We ran r2SCAN meta-GGA on orthorhombic Ba2DyCu3O7 (Pmmm) and found that its bulk modulus is 127 GPa. In experiments on TiSi2 (Fddd), the bulk modulus is 148.9 GPa (single crystal, Hill average of Nakamura's measured elastic constants). When C54 TiSi2 (Fddd) is calculated with r2SCAN meta-GGA, the bulk modulus is 149 GPa. We ran r2SCAN meta-GGA on SrAuAl2 (Cmcm) and found that its bulk modulus is 56 GPa. When CsNi2F6 (Fd-3m) is calculated with r2SCAN+U, the bulk modulus is 69 GPa. When Ta2Au (P42/mnm) is calculated with r2SCAN meta-GGA, the bulk modulus is 219 GPa. We ran r2SCAN meta-GGA on orthorhombic SrMnOS (Cmc2_1) and found that its bulk modulus is 64 GPa. When BaIn2As2 (P2/m) is calculated with r2SCAN+rVV10, the bulk modulus is 46 GPa. We ran r2SCAN meta-GGA on monoclinic Sc6ZnP2Se3 (C2/m) and found that its bulk modulus is 87 GPa.